{"formula": "BeMoN₄Zn₂", "sg": "Pna2₁", "xc": "r2SCAN+rVV10", "volume [Å^3/atom]": 11}
{"formula": "Ge2AsP3", "sg": "Pnma", "xc": "DFT-r2SCAN", "volume [Å^3/atom]": 23}
{"formula": "L12 Ni3Ge", "sg": "Pm-3m", "xc": "DFT-r2SCAN", "volume [Å^3/atom]": 11}
{"formula": "AlPt₂SbZr₂", "sg": "Pmn2₁", "xc": "r2SCAN+D3", "volume [Å^3/atom]": 21}
{"formula": "BaMgAs2S5", "sg": "C2", "xc": "r2SCAN+rVV10", "volume [Å^3/atom]": 26}
{"formula": "LiLuSe2", "sg": "R-3m", "xc": "DFT-HSE06", "volume [Å^3/atom]": 22}
{"formula": "Tl₂WO₄ (thallium(I) tungstate)", "sg": "Fd-3m", "xc": "DFT-r2SCAN", "volume [Å^3/atom]": 19}
{"formula": "BaFMgSb", "sg": "P4/nmm", "xc": "DFT-r2SCAN", "volume [Å^3/atom]": 26}
{"formula": "Cd₂CsLi₃Se₄", "sg": "Imm2", "xc": "DFT-r2SCAN", "volume [Å^3/atom]": 26}
{"formula": "As₂Hg", "sg": "C2/m", "xc": "rev-vdW-DF2", "volume [Å^3/atom]": 25}
{"formula": "B₂CGd", "sg": "I4₁/amd", "xc": "DFT-r2SCAN", "volume [Å^3/atom]": 12}
{"formula": "BaN₅Pa₂V", "sg": "Immm", "xc": "DFT-r2SCAN", "volume [Å^3/atom]": 14}
{"formula": "V2OBr2", "sg": "I4/mmm", "xc": "r2SCAN+U", "volume [Å^3/atom]": 21}
{"formula": "TaTc₄Ti₄", "sg": "I4mm", "xc": "r2SCAN+rVV10", "volume [Å^3/atom]": 15}
{"formula": "AlLiP₂S₆", "sg": "P312", "xc": "r2SCAN+rVV10", "volume [Å^3/atom]": 20}
{"formula": "Fe3CrO6", "sg": "C2/m", "xc": "r2SCAN+U", "volume [Å^3/atom]": 11}
{"formula": "Cd₁₃Cl₃₈LiTi₆", "sg": "R-3", "xc": "r2SCAN+U+rVV10", "volume [Å^3/atom]": 24}
{"formula": "AlLi₂O₄Rh", "sg": "Cm", "case": "without spin polarization", "xc": "r2SCAN+U", "volume [Å^3/atom]": 9}
{"formula": "alpha-potassium hydrogen fluoride", "sg": "I4/mcm", "xc": "r2SCAN+rVV10", "volume [Å^3/atom]": 13, "experiment": "volume 13.68 Å³/atom (diffraction)"}
{"formula": "KBC4N4", "sg": "I41/a", "xc": "DFT-r2SCAN", "volume [Å^3/atom]": 17}
{"formula": "RbAlF₄ (rubidium tetrafluoroaluminate)", "sg": "Cmcm", "xc": "DFT-r2SCAN", "volume [Å^3/atom]": 15, "experiment": "RbAlF4 (P4/mbm): volume 13.84 Å³/atom (diffraction)"}
{"formula": "N₃Ti₇", "sg": "R-3m", "xc": "DFT-r2SCAN", "volume [Å^3/atom]": 13}
{"formula": "GaH2Br5", "sg": "P1", "xc": "r2SCAN+rVV10", "volume [Å^3/atom]": 27}
{"formula": "LuNNbS", "sg": "P6₃mc", "xc": "DFT-PBE", "volume [Å^3/atom]": 15}
{"formula": "Si2P2S", "sg": "Cmc21", "xc": "HSEsol", "volume [Å^3/atom]": 20}
{"formula": "Ni3As5Te", "sg": "Pmn21", "xc": "DFT-r2SCAN", "volume [Å^3/atom]": 17}
{"formula": "H₆IrP₃", "sg": "R32", "xc": "DFT-r2SCAN", "volume [Å^3/atom]": 11}
{"formula": "2H-niobium disulphide", "sg": "P6₃/mmc", "xc": "r2SCAN+D4", "volume [Å^3/atom]": 20}
{"formula": "Ag₅Cs₄O₁₀", "sg": "P2/m", "xc": "DFT-r2SCAN", "volume [Å^3/atom]": 21}
{"formula": "LuTeF", "sg": "Cmcm", "xc": "r2SCAN+rVV10", "volume [Å^3/atom]": 23}
{"formula": "Co₂F₆Tl", "sg": "Imma", "xc": "r2SCAN+U", "volume [Å^3/atom]": 15}
{"formula": "Cu₃Hf₂Zr₃", "sg": "P6₃/mcm", "xc": "DFT-r2SCAN", "volume [Å^3/atom]": 19}